A (100)-oriented surface of Zn4YCa in Immm (t_film = 6.6 Å) was studied in GGA-PBEsol, where its theoretical bandgap energy equals 0.0 eV.
Within HSEsol, a (100) surface slab of CuCaP2 (thickness: approx. 10 Å, indexing: ordered cell, substitution: Sr for outermost Ca) is found to have a theoretical bandgap energy of 0.0 eV.
Within r²SCAN, a (100)-oriented surface of Al2InN3 in Imm2 (t_film = 9.6 Å) is found to have a theoretical bandgap energy of 1.7 eV.
Within HSE06, CdAg2SiS3Te in Cm is found to have a theoretical bandgap energy of 1.5 eV.
A (110)-oriented surface of Cu4PdPt5 in P4/mmm (t_film = 3.9 Å) was studied in HSE06, where its theoretical bandgap energy equals 0.0 eV.
SnAgNb4C2 in P-6m2 was studied in r²SCAN, where its theoretical bandgap energy equals 0.0 eV.
Zn2PdK2Cl8 in C2/m was studied in HSE06, where its theoretical bandgap energy equals 3.4 eV.
The (100) surface of Au4InSnSb2 in I4/mmm (5.6 Å film) was studied in HSE06, where its theoretical bandgap energy equals 0.0 eV.
Within HSE06, Au8V in I4/mmm (remark: not the ground state) is found to have a theoretical bandgap energy of 0.0 eV.
Within rMS-RPBEl, a (110)-oriented surface of Pt2CoFe2Mn in P4mm (t_film = 7.4 Å) (remark: doubtful) is found to have a theoretical bandgap energy of 0.0 eV.
Ga10RhIr3Ba2 in Cm was studied in HSE06, where its theoretical bandgap energy equals 0.0 eV.
Within LDA, a (11-20)-oriented surface of AgLuTe2 in P-3m1 (t_film = 10.6 Å) is found to have a theoretical bandgap energy of 0.9 eV.
Within HSE12+SOC, a (100)-oriented surface of barite (barium sulfate) (t_film = 8.8 Å) is found to have a theoretical bandgap energy of 6.7 eV.
Within HSE06, MnTaTi in I4mm is found to have a theoretical bandgap energy of 0.0 eV.
The (10-10) surface of Ti6InSb2 in P-62m (6.3 Å film) was studied in GGA-PBEsol, where its theoretical bandgap energy equals 0.0 eV.
As measured, bulk Cu2GeS3 (Cc) has a band gap of 1.59 eV (exciton photoluminescence). The (100) surface of Cu2GeS3 in Imm2 (3.7 Å film) was studied in N12, where its theoretical bandgap energy equals 1.1 eV.
The (010) surface of Ag3Zn3Ga2 in C2/m (5.1 Å film) was studied in r²SCAN, where its theoretical bandgap energy equals 0.0 eV.
NiY3Te in P21/m was studied in HSE06, where its theoretical bandgap energy equals 0.0 eV.
Ga2ZnCu2Se4S in Cm was studied in HSE06, where its theoretical bandgap energy equals 1.1 eV.
Within r²SCAN, a (100)-oriented surface of VCoO4 in C2/m (t_film = 5.5 Å) is found to have a theoretical bandgap energy of 1.0 eV.
Within GGA-PBEsol, a (0001)-oriented surface of CuFeO3 in R-3 (t_film = 13.6 Å) (remark: not the ground state) is found to have a theoretical bandgap energy of 0.0 eV.
Within r²SCAN, Sn2Ca6O in P-3m1 is found to have a theoretical bandgap energy of 0.2 eV.
GaS2 in P-1 was studied in HISS, where its theoretical bandgap energy equals 2.6 eV.
Within HSE06+D3(BJ), an isolated sheet of Sb6S2Se2Te5 in C2/m (2-layer slab) is found to have a theoretical bandgap energy of 0.8 eV.
A (100)-oriented surface of InTl4Br5 in I4/m (t_film = 5.2 Å) was studied in GW (G0W0@r²SCAN), where its theoretical bandgap energy equals 4.9 eV.
Cu2Ni3Co in Pmn21 was studied in r²SCAN, where its theoretical bandgap energy equals 0.0 eV.
Within GGA-PBEsol, a (001)-oriented surface of BiScO4 in P2/c (t_film = 8.0 Å) is found to have a theoretical bandgap energy of 0.5 eV.
Within HISS, a (10-11)-oriented surface of Ni6MgGe6 in P6/mmm (t_film = 7.6 Å) is found to have a theoretical bandgap energy of 0.0 eV.
Within HSE12s, the (11-20) surface of Mg3Y4Bi in R-3m (8.0 Å film) is found to have a theoretical bandgap energy of 0.0 eV.
An isolated sheet of TaHfTiSe6 in Cm (layer count 1) was studied in HSE06+D3(BJ), where its theoretical bandgap energy equals 0.0 eV.
Within r²SCAN, a (010)-oriented surface of Ba2Se3 in P-1 (t_film = 19.6 Å) is found to have a theoretical bandgap energy of 1.7 eV.
Within HSE06, CuClI in P-1 is found to have a theoretical bandgap energy of 0.0 eV.